Computed values

When Ag3NbSe4 [No. 215] is calculated with r²SCAN+rVV10, the calculated band gap is 1.57 eV.

When K2Cd2W2Te4Br3Cl3 [No. 147] is calculated with HSE06, the calculated band gap is 1.40 eV.

When vanadia [No. 40] is calculated with HSE06, the calculated band gap is 2.65 eV. Experimentally, V2O5 (orthorhombic layered (Pmmn)) has an optical gap of 2.38 eV (optical reflectance).

We ran HSE06 on YbSe2 [No. 205] and found that its calculated band gap is 1.50 eV.

We ran HSE06 on (NO)(SO2)(BF4) [No. 1] and found that its calculated band gap is 3.53 eV.

We ran HSE06 on Ra2HfTiO6 [No. 225] and found that its calculated band gap is 3.97 eV.

When silicon dioxide [No. 167] is calculated with r2SCAN, the calculated band gap is 6.43 eV. In experiments on SiO2 (hexagonal, P3121), the band gap is 8.9 eV (direct).

When AlVO2(OH)2 [No. 12] is calculated with r²SCAN+rVV10, the calculated band gap is 1.04 eV.